DFT results

We ran r²SCAN on RbKTeSe₂ in Cmc2₁ and found that its theoretical density is 3.97 g cm⁻³, its signed distance to the hull of all other phases (positive above) is 9 meV atom⁻¹ and its E_coh is 2.76 eV/atom.
We ran r²SCAN+rVV10 on Pb₄Bi₂O₇ in Fmm2 and found that its Vzz(Bi) is -41.90 10²¹ V/m², its Bi quadrupolar asymmetry parameter ηQ is 0.68 and its absolute value of the ²⁰⁹Bi quadrupole coupling eQV_zz/h is 427.52 MHz.
When Li₂MnZr₂I₁₂ in P312 is calculated with r²SCAN+rVV10, the maximum magnetic moment on an individual atom is 4.53 μB, the volume magnetization μ0M is 0.00 T and the ferromagnetic stabilization energy relative to the lowest competing magnetic order is -2 meV per magnetic atom.
We ran r²SCAN on VW in P4/nmm and found that its V/N is 14.5 Å3/atom.
When monoclinic ZrO₂ in P2₁/c is calculated with HSE06, the calculated bandgap energy is 5.21 eV. Experiment gives it a band gap of 5.5 eV.
We ran r²SCAN+rVV10 on Ag₂FeGaTe₄ in P4̄m2 and found that its signed distance to the hull of all other phases (positive above) is 56 meV atom⁻¹.
We ran r²SCAN, from the optical spectrum on KZr₂CO₂ in P3̄m1 (wavelength: 633, thickness: 10) and found that its intraband plasma energy ħω_p is 4.09 eV.
When Sr₂AgAu in Amm2 is calculated with linear response in PBEsol, the electron-phonon coupling constant λ is 0.22.
When In₂(CN₂)₃ in C2/m is calculated with r²SCAN, the ε_inf is 3.81, the frequency of the lowest-lying optic mode at the zone centre is 115 cm⁻¹ and the highest zone-centre phonon wavenumber with the longitudinal-optical (LO) correction is 2258 cm⁻¹.
When NbOs in P4/mmm is calculated with PBEsol, the ΔHf is -0.11 eV/atom.
When BaMg4Ge3 in P4/mmm is calculated with r²SCAN, the theoretical density is 4.01 g cm⁻³, the signed distance to the hull of all other phases (positive above) is -7 meV atom⁻¹, the E_coh is 3.05 eV/atom and the Fermi-level density of states is 0.07 per eV per atom.
We ran r²SCAN on fcc LaH₃ and found that its theoretical density is 5.45 g cm⁻³, its signed distance to the hull of all other phases (positive above) is -29 meV atom⁻¹ and its E_coh is 3.41 eV/atom. Measurements on it find a density of 5.36 g/cm³ (cubic, 298 K).
When Rb3AgO in Pm-3m is calculated with r²SCAN, the ΔHf is -0.58 eV/atom.
We ran self-consistent phonons (a learned potential corrected by PBEsol, on DFT's structure as the potential relaxed it when warm) on RhBe3 in P63/mmc (temperature: 300) and found that its lowest static phonon frequency in the supercell at room temperature from SCPH with a PBEsol-corrected machine-learning potential is 29 cm⁻¹, its static-limit frequency of the softest cell-doubling zone-boundary mode at room temperature from SCPH with a PBEsol-corrected interatomic potential is 43 cm⁻¹, its static frequency ω of the lowest-lying q = 0 optical phonon at room temperature by SCPH on a PBEsol-corrected potential is 29 cm⁻¹, its σ^A (300 K, SCPH, PBEsol-corrected MLIP) is 0.23, its V(300 K) from SCPH with a PBEsol-corrected MLIP is 9.38 Å3/atom and its vibrational Helmholtz free energy F_vib at room temperature from SCPH calculations with a PBEsol-corrected interatomic potential is 47.7 meV atom⁻¹.
When Bi₂SnSe₄ in R3̄m is calculated with r²SCAN+rVV10, the ΔHf is -0.44 eV/atom.
We ran LDA on Li2BeSiS4 in I-4 and found that its reflectivity at 58.4 nm (TDDFT) is 8.9 %, its reflectivity at 30.4 nm (TDDFT) is 0.20 %, its TD-DFT optical penetration depth δp at λ = 58.4 nm is 21.5 nm, its TD-DFT optical penetration depth δp at λ = 30.4 nm is 371.5 nm and its absorption length ratio L_abs(30.4 nm)/L_abs(58.4 nm) is 17.3.